revTPSS gives a sheet of WMoS4 a CBM depth below vacuum of 4.0 eV.
PBEsol predicts that Nb4AsP3 [C2] (+1.5% biaxial strain in the (010) plane) has a length of lattice vector a of 4.809 Å, a b of 11.21 Å, a unit cell dimension c of 4.808 Å, a mass density of 6.914 g/cm^3, a mean distance to the closest neighbouring atom of 2.538 Å and a shortest center-to-vertex distance in the P coordination polyhedron of 2.517 Å.
MACE-MPA-0 (machine-learned potential) predicts that a sheet of TaMoO4 (biaxial strain ε∥ = +1.5%) has an elastic strain energy of 8.455 meV per atom and an avg. in-plane σ2D (tension > 0) of 3.403 N/m.
PET-OMAD-S (machine-learned potential) predicts that Cs2GeBrI5 [I4mm] (remark: without LO-TO splitting) has a top zone-centre optical mode of 179 cm^-1.
r2SCAN predicts that NiAl2 [P-3m1] (ε_biax = +1.5% in the (0001) plane, all other strains zero) has a theoretical band-gap energy of 0.0 eV.
PBE+D3(BJ) gives SnBi2P2I2 [R3m] a length of lattice vector a of 3.950 Å, a unit cell dimension c of 44.36 Å, a mass density of 7.085 g/cm^3, a mean distance to the closest neighbouring atom of 2.926 Å, a shortest center-to-vertex distance in the Bi coordination polyhedron of 2.703 Å and a maximum first-shell Bi–neighbour separation r_max of 3.347 Å.
r²SCAN+D3(BJ) gives InGa2N3 [I-4m2] (remark: doubtful) an orientationally averaged electronic relative permittivity εr,∞ of 6.333 and a n∞ (orientational average) of 2.517. Experimentally, InGa2N3 (alloy, P63mc) has an electronic permittivity of 5.48 (film, NIR-UV spectroscopic ellipsometry).
PBEsol predicts that AlB2-type ErSi2 has a volume per atom of 18 Å³ per atom.
r2SCAN gives RbAsF6 [R-3] a static dielectric constant ε0 of 5.
PBE predicts that Ge5SnN8 [Pm] has an effective mass of electrons of 0.20 m_0.
PET-MAD-S 1.6 (machine-learned potential) predicts that Co2Pt3Si10 [I4/mmm] (under 6 GPa) has a volume per atom of 14 Å³ per atom.
r2SCAN predicts that HfZr2TiN4 [Pmm2] has a maximum first-shell N–neighbour separation r_max of 2.305 Å.
LDA gives Ti2Fe4SnC [P4/mmm] (at 5 GPa) an electronic density of states at the Fermi level N(EF) of 0.221 states/eV per atom.
PW91 predicts that InAlO3 [R3c] (+1% uniaxial strain along [1-100]) has a theoretical minimum direct energy gap of 2.498 eV.
LDA gives BiP6 [C2/m] (+1% [001] uniaxial strain) a theoretical band-gap energy of 0.0 eV.
PBE predicts that Cu2NbBiO6 [R-3] has a total magnetic moment per atom of 0.2 μ_B/atom.
LDA predicts that Ba2SrSn3O9 [Cmmm] (remark: doubtful: it includes the strain energy of another functional's geometry) has an E_form of -2.6 eV per atom.
PBEsol gives CuGaSe2 [I4_1/amd] a theoretical band-gap energy of 0.0 eV. As measured, CuGaSe2 (I-42d) has a band gap of 1.64 eV.
PBE predicts that BaSnNb2O6 [P4/mmm] (remark: doubtful: it includes the strain energy of another functional's geometry) has an E_form of -2.3 eV per atom.
PBE+D3(BJ) predicts that Mg2AsI [R3m] (remark: doubtful) has a static dielectric constant ε0 of 10.
PET-OMat-S (machine-learned potential) gives Sc2Mn2N3Cl3 [P-6m2] a single-crystal elastic constant C44 of 12.85 GPa.
PBEsol predicts that Sc3InN4 [R-3m] (+2.4% uniaxial strain along [0001]) has a volume per atom of 12 Å³ per atom.
r2SCAN gives Mg5S4Se [R3m] an effective mass of electrons of 0.26 m_0.
MACE-MPA-0+D3(BJ) (machine-learned potential) predicts that Cd3HgS4 [P3m1] (-2% [11-20] uniaxial strain) has a volume per atom of 25 Å³ per atom.
PBE predicts that Cu2CoAl [P-3m1] (+1.5% [0001] uniaxial strain) has a volume per atom of 13 Å³ per atom.
HSE06 predicts that Al3P2Sb [P3m1] has a theoretical minimum direct energy gap of 1.378 eV.
Stillinger-Weber (force field) gives 4H-ZnS [P6_3mc] (relaxed from P63mc) a volume per atom of 20 Å³ per atom. As measured, it has a volume of 19.81 Å³/atom (4-layer polytype, diffraction).
PBEsol gives TiVO4 [Pc] ((010) biaxial strain, ε = -1.5%) a volume per atom of 10 Å³ per atom.
PET-MAD-S 1.6 (machine-learned potential) gives CoNiSi2 [P2_1] (+1% [001] uniaxial strain) a volume per atom of 11 Å³ per atom.
MACE-MPA-0 (machine-learned potential) predicts that Li3Ca3CdPb [R-3m] has a shear modulus (VRH average) of 9.56 GPa, a Hill-averaged Young's modulus of 25.07 GPa, a single-crystal elastic constant C11 of 40.19 GPa, a single-crystal elastic constant C12 of 12.26 GPa, a single-crystal elastic constant C13 of 12.33 GPa and a single-crystal elastic constant C33 of 44.66 GPa.
PBEsol predicts that a sheet of Bi (remark: doubtful: the k-points may have missed a band edge, or a crossing of bands) has a CBM depth below vacuum of 3.5 eV.
PW91 gives monoclinic Li2MnO3 (+1.5% [100] uniaxial strain) (remark: not the ground state) a total magnetic moment per atom of 0.5 μ_B/atom.